AM05 predicts that ordered Ga<sub>0.6</sub>Al<sub>0.4</sub>Sb(11-20) surface (R3m) (8.8 Å thick film) has an electron affinity (EA) of 3.74 eV. PBE+D3(BJ) gives a two-dimensional (2D) nanosheet of SnHgSe<sub>2</sub> (Cm) (3 layers thick) an electron affinity (EA) of 4.79 eV. r2SCAN+rVV10 predicts that a two-dimensional (2D) nanosheet of BiSbTe<sub>3</sub> (P2<sub>1</sub>/m) (2 layers thick) has an electron affinity (EA) of 4.29 eV. r2SCAN meta-GGA gives a two-dimensional (2D) nanosheet of ordered GeS<sub>0.5</sub>Se<sub>0.5</sub> (Pmc2<sub>1</sub>) (3 layers thick) (remark: doubtful) an electron affinity (EA) of 3.40 eV. DFT (PBEsol) predicts that In<sub>6</sub>P<sub>5</sub>As(010) surface (Cm) (18.8 Å thick film) has an electron affinity (EA) of 4.30 eV. revTPSS gives a (001)-oriented surface of cassiterite (SnO<sub>2</sub>) (6.4 Å thick film) an electron affinity (EA) of 5.90 eV. When SnO2 (P42/mnm) is measured, the electron affinity is 4.5 eV. AM05 predicts that marcasite-type OsP<sub>2</sub>(010) surface (8.8 Å thick film) has an electron affinity (EA) of 5.00 eV. HSE06@PBE predicts that the (010) surface of H-LaBO3 (P21/m) (7.7 Å film) has an electron affinity (EA) of 1.35 eV. PBE+D2 predicts that a sheet of 3R-MoSe2 (R3m) (1 layer) has an electron affinity (EA) of 3.78 eV. DFT (PBEsol) predicts that a potassium lutetium tetrafluoride(11-20) slab (R-3m, rhombohedral) (3.9 Å thick) has an electron affinity (EA) of 1.31 eV. PBE+D3(BJ) predicts that a sheet of InGaSe2 (R3m) (1 layer) (remark: doubtful) has an electron affinity (EA) of 4.45 eV. DFT-LDA predicts that rock-salt ScN(110) surface (Fm-3m) (6.3 Å thick film) has an electron affinity (EA) of 2.94 eV. DFT (PBEsol) gives Cd<sub>2</sub>ZnTe<sub>3</sub>(100) surface (I-4m2) (4.5 Å thick film) an electron affinity (EA) of 3.32 eV. DFT (PBE) predicts that PNbS<sub>4</sub>(100) surface (I-4) (8.4 Å thick film) (remark: doubtful: the cells may differ in a second way, such as a distortion that only some of them made, so their differences needn't come from the stated change) has an electron affinity (EA) of 5.32 eV. DFT-LDA gives CdTe(110) surface (11.4 Å thick film) an electron affinity (EA) of 4.14 eV. In the lab, CdTe (F-43m) shows an electron affinity of 4.28 eV. r2SCAN+D3(BJ) gives a two-dimensional (2D) nanosheet of Bi<sub>2</sub>Te<sub>2</sub>Se (R-3m) (1L) an electron affinity (EA) of 4.38 eV. DFT (PBEsol) predicts that a (10-10) thin film of ZnTe (around 11 angstroms thick, outermost tellurium swapped out for selenium) has an electron affinity (EA) of 3.89 eV. r2SCAN+D3(BJ) gives a two-dimensional (2D) nanosheet of Sn<sub>3</sub>Se<sub>5</sub>S (R3) (1L) (remark: doubtful) an electron affinity (EA) of 5.26 eV. r2SCAN meta-GGA predicts that chalcostibite CuSbS<sub>2</sub>(100) surface (Pnma) (6.0 Å thick film) has an electron affinity (EA) of 4.77 eV. Measurements on CuSbS2 (Pnma) find an electron affinity of 3.43 eV (XPS). HSE06 hybrid DFT predicts that a two-dimensional (2D) nanosheet of HfSSe (P3m1) (1L) (remark: doubtful) has an electron affinity (EA) of 4.82 eV. HSE06@PBE predicts that a (111) thin film of Rb<sub>2</sub>S (around 9 angstroms thick, outermost rubidium swapped out for sodium) has an electron affinity (EA) of 2.35 eV. DFT (PBEsol) gives Cs<sub>2</sub>HfCl<sub>6</sub>(110) surface (Fm-3m) (10.9 Å thick film) an electron affinity (EA) of 3.09 eV. DFT (PBE) gives SnGeSSe(110) surface (Pmc2<sub>1</sub>) (14.6 Å thick film) an electron affinity (EA) of 3.91 eV. HSE06+D3(BJ) predicts that InGaPSb(11-20) surface (R3m) (8.5 Å thick film) has an electron affinity (EA) of 3.66 eV.